DFT results

ZnSnO$_3$ (space group R32, #155) / r²SCAN (remark: without LO-TO splitting) / highest optical phonon frequency at Γ: 674 cm-1
Pt$_2$Ru$_3$ (space group I4/mmm, #139) / SevenNet-0 (machine-learned potential) (remark: without LO-TO splitting) / highest optical phonon frequency at Γ: 172 cm-1
zinc-blende GaSb, +2.4% biaxial strain in the (110) plane / DFT-LDA (remark: without LO-TO splitting) / highest optical phonon frequency at Γ: 220 cm-1; vs lab value: unstrained GaSb (zinc blende, F-43m): highest zone-centre phonon 225.6 cm⁻¹ (Raman scattering)
fluorite-type Al$_2$Au / GGA-PBE (remark: without LO-TO splitting) / highest optical phonon frequency at Γ: 251 cm-1